First-principles data

1. monoclinic InLiSi2O6 (C2/c), (001) surface, 10.1 Å film: r²SCAN+D4 ionization potential 6.24 eV
2. orthorhombic Pt2MoSi3 (Pmc2_1), substitutional W on the Mo site (W_{Mo}), 1 in 4: DFT-PBEsol density of electronic states g(E) within roughly 0.4 eV on either side of the Fermi level 0.202 states/eV per atom
3. Sn3Si7 (Imm2): DFT-PBEsol (remark: doubtful: it relaxed to a cell whose proportions differ from the given one's by over 8%) density of electronic states g(E) within roughly 0.4 eV on either side of the Fermi level 0.129 states/eV per atom
4. L12 PtFe3: HISS (remark: doubtful: the cells may be in different spin or electronic states, so their differences needn't come from the stated change) density of electronic states g(E) within roughly 0.4 eV on either side of the Fermi level 0.629 states/eV per atom, spin polarisation near the Fermi level -73.53 %, highest spin magnetic moment among all atomic sites 3.350 μB [observed: ordered moment = 2.7 μB (Cu3Au type, for Fe, 4.2 K, atomically ordered)]
5. monoclinic Ni3Pd4Co5 (Cm), neutral antisite Co on the Pd sublattice (Co_{Pd}) (next to 4 Co, 2 Ni and 6 Pd), 36-atom cell, from the pure elements: DFT-PBEsol E_f -0.12 eV
6. tetragonal GaPt12Y3 (P4/mmm), neutral Pt vacancy defect (Vac_{Pt}) (site 4 of 5), 32-atom cell, from the pure elements: PET-OMAD-S (machine-learned potential) E_f 1.47 eV
7. BaSrZnAl (R3m): MACE-MPA-0 (machine-learned potential) (remark: doubtful: it relaxed to a cell whose proportions differ from the given one's by over 8%) heat of formation -0.18 eV atom⁻¹
8. tetragonal CdLiPSe4 (I-4), substitutional Mg on the Li site (Mg_{Li}), 1 in 5: DFT-PBEsol calculated maximum gap around the Fermi energy 1.550 eV, calculated E_gap (HOMO-LUMO) 0.000 eV
9. rhombohedral VTiC (R3m), (11-20) surface, 4.5 Å film: DFT-PBEsol calculated bandgap 0.00 eV
10. tetragonal Co5Rh4 (I4/mmm), substitutional Fe on the Co site (Fe_{Co}) (next to 8 Co and 4 Rh), 1 in 15: DFT (r2SCAN) cell parameter a 7.802 Å, cell parameter along the c axis 3.712 Å, average distance from the dopant site to its 12 nearest neighbors 2.582 Å, ΔV_atom/V_atom 0.480 %
11. cubic SnRh6Sb (Fm-3m), neutral Sn vacancy defect (Vac_{Sn}), 32-atom cell, from the pure elements: hybrid DFT (HSE06) (remark: doubtful: it includes the strain energy of another functional's geometry) E_f 4.72 eV
12. monoclinic NdO2 (C2/m), (010) surface, 6.0 Å film: DFT-PBEsol surface energy per unit area 0.58 J/m2
13. MAX-phase GaMo2C: r²SCAN-L density of electronic states g(E) within roughly 0.4 eV on either side of the Fermi level 0.599 states/eV per atom
14. orthorhombic IrYGe (Pnma), neutral Ge vacancy defect (Vac_{Ge}), 24-atom cell: BEEF-vdW density of electronic states g(E) within roughly 0.4 eV on either side of the Fermi level 0.526 states/eV per atom
15. tetragonal NiIrCaP2 (I-4m2), substitutional Te on the P site (Te_{P}), 1 in 10: r²SCAN+rVV10+SOC density of electronic states g(E) within roughly 0.4 eV on either side of the Fermi level 0.453 states/eV per atom
16. triclinic Al2In6P5As3 (P1), substitutional Sn on the P site (Sn_{P}) (site 3 of 5), 1 in 10: hybrid DFT (HSE06) (remark: doubtful) M_tot per cell 0.000 μB, highest spin magnetic moment among all atomic sites 0.000 μB
17. tetragonal BiSn3Mg4Sr2 (P-4m2), neutral Sr vacancy defect (Vac_{Sr}), 30-atom cell: DFT-PBEsol density of electronic states g(E) within roughly 0.4 eV on either side of the Fermi level 0.278 states/eV per atom
18. orthorhombic HfCuTlS3 (Cmcm): sX-LDA calculated bandgap 1.48 eV
19. monoclinic Al6PAs4Sb (Pm), substitutional Se on the Sb site (Se_{Sb}), 1 in 4: r²SCAN+D3(BJ)-ATM+SOC (remark: doubtful: it includes the strain energy of another functional's geometry) substitution energy E_sub -0.64 eV
20. triclinic RuAgCsBr5Cl (P1): DFT-PBEsol magnetic moment per atom 0.22 μB/atom
21. monoclinic Ni8Co3 (C2/m): DFT (r2SCAN) cell parameter a 7.869 Å, lattice constant b 3.467 Å, cell parameter along the c axis 8.799 Å, ∠(a, c) of the conventional cell 104.3 degrees
22. ramsdellite-type TiO2, (100) surface, 14.1 Å film: hybrid DFT (HSE06) calculated bandgap 4.30 eV [observed: bulk TiO2 (phase not stated): band gap = 3.0 eV (bulk)]
23. orthorhombic ZnMgO2 (Cmmm), neutral antisite Zn on the Mg sublattice (Zn_{Mg}) (site 2 of 2), 24-atom cell: hybrid DFT (HSE06) calculated maximum gap around the Fermi energy 3.486 eV, calculated E_gap (HOMO-LUMO) 3.486 eV [observed: ZnMgO2 (alloy, P63mc): band gap = 4.5 eV (film)]
24. tetragonal Al2Ru (I4/mmm): vdW-DF3-opt2 heat of formation -0.64 eV atom⁻¹
25. Pb4Sn4Se3Te5 (Cm): DFT (r2SCAN) cell parameter a 15.48 Å, lattice constant b 8.936 Å, cell parameter along the c axis 7.813 Å
26. CaLa2ZrO6 (P21/c), (010) surface, 6.0 Å film: SG4 (remark: doubtful: it includes the strain energy of another functional's geometry) surface energy per unit area 0.95 J/m2
27. Mn3Ga2Al2 (C2/m), (100) surface, 4.0 Å film: DFT (r2SCAN) magnetic moment per atom 1.53 μB/atom
28. triclinic Na3KH4S4 (P1): GW (G0W0@HSE06) onset energy of strong light absorption (abs. coeff. 10/μm) 6.794 eV, 589 nm reflectivity 4.853 %, n at 589 nm 1.565, 589 nm extinction coefficient 0.000, n at 193 nm 1.854, 193 nm extinction coefficient 0.135
29. Ge3Se4 (C2/m), (110) surface, 10.7 Å film: DFT (r2SCAN) surface energy per unit area 0.09 J/m2
30. monoclinic ZnHg3S4 (Cm): MACE-MPA-0 (machine-learned potential) B0 52 GPa
31. CdZn3Se2Te2 (R3m), (11-20) surface, 10.5 Å film: hybrid DFT (HSE06) ionization potential 5.93 eV
32. BaSrSn3O8 (Cm): DFT (r2SCAN) effective mass of electrons 0.37 m_0